DFT results

When HfRhGa (Pnma) is calculated with SevenNet-l3i5 (machine-learned potential), the average volume per atom is 16.9 Å3/atom.
We ran r2SCAN-L on A15 Ta3Sn and found that its average volume per atom is 18.7 Å3/atom. Measurements on it find a volume of 18.36 Å³/atom (diffraction).
When GeSn2Zn3O6 (P4mm) (at 1 GPa) is calculated with rev-vdW-DF2, the average volume per atom is 14.7 Å3/atom.
We ran PET-OMAD-S (machine-learned potential) on nickel trialuminide (NiAl3) (Pmmm) (+0.8% biaxial strain parallel to (001)) and found that its average volume per atom is 13.9 Å3/atom.
We ran PET-OMAD-S+D3(BJ) (machine-learned potential) on C6H4N2Se (P2_1/c) (at 6 GPa) and found that its average volume per atom is 9.0 Å3/atom. When C6H4N2Se (P21/c) at ambient pressure is measured, the volume is 12.63 Å³/atom (291 K, diffraction).
When C8H18P2O4 (C2/m) is calculated with r2SCAN+rVV10 (remark: doubtful: the cell isn't fully relaxed), the average volume per atom is 9.8 Å3/atom.
We ran DFT (r2SCAN) on GaB4As3PSb (P1) (at 6 GPa) and found that its average volume per atom is 14.9 Å3/atom.
We ran hybrid DFT (HSE06) on Pd7Cd (Fm-3m) and found that its average volume per atom is 15.4 Å3/atom.
When UGa (Cmmm) (optimized from a Cmmm geometry) is calculated with MACE-MPA-0 (machine-learned potential), the average volume per atom is 19.9 Å3/atom. When UGa (Cmcm) is measured, the volume is 21.03 Å³/atom (diffraction).
We ran DFT (r2SCAN) on InGaAl6Sb8 (Cm) and found that its average volume per atom is 30.1 Å3/atom.
When BaLi2GeSSe3 (P1) is calculated with hybrid DFT (HSE06), the average volume per atom is 24.9 Å3/atom.
We ran SevenNet-l3i5 (machine-learned potential) on CsLiO2 (C2/c) (remark: doubtful: it relaxed to a cell whose proportions differ from the given one's by over 8%) and found that its average volume per atom is 21.7 Å3/atom.
When MgCd3ZnS3Se2 (P1) (P1 configuration, 45% heteroatomic pairs) is calculated with DFT (PBEsol) (remark: doubtful: it relaxed to a cell whose proportions differ from the given one's by over 8%), the average volume per atom is 24.3 Å3/atom.
When Lu4CSeS (Imma) is calculated with PET-MAD-S 1.6 (machine-learned potential), the average volume per atom is 21.8 Å3/atom.
When calcium scandate (CaSc2O4) (Pnma) (+3% [010] uniaxial strain) is calculated with rigid-ion Morse (force field), the average volume per atom is 12.0 Å3/atom. As measured, unstrained CaSc2O4 (Pnma) has a volume of 12.20 Å³/atom (diffraction).
We ran rVV10 on C7H6N4Se (P-1) and found that its average volume per atom is 10.8 Å3/atom.
When AuAsSe (P2_1/m) (at 1.5 GPa) is calculated with DFT (LDA), the average volume per atom is 19.6 Å3/atom.
We ran GAM on Mg3MoN3 (Cmcm) (remark: doubtful: it relaxed to a cell whose proportions differ from the given one's by over 8%) and found that its average volume per atom is 12.3 Å3/atom.
We ran DFT (PBEsol) on Zn2SnSiP4 (I-4) and found that its average volume per atom is 20.4 Å3/atom.
When MnCu3Fe6Al6 (C2) (-1% biaxial strain parallel to (010)) is calculated with DFT (PBEsol), the average volume per atom is 11.4 Å3/atom.
When copper(I) telluride (Cu2Te) (P2_1/c) is calculated with HSE06+D3(BJ), the average volume per atom is 16.7 Å3/atom.
When SrNa2SiTe4 (I222) is calculated with DFT (PBEsol), the average volume per atom is 33.0 Å3/atom.
When NbAu (P4/mmm) is calculated with r2SCAN-L, the average volume per atom is 17.6 Å3/atom.
We ran DFT (PBEsol) on Ni2CuAl5 (Imm2) and found that its average volume per atom is 13.1 Å3/atom.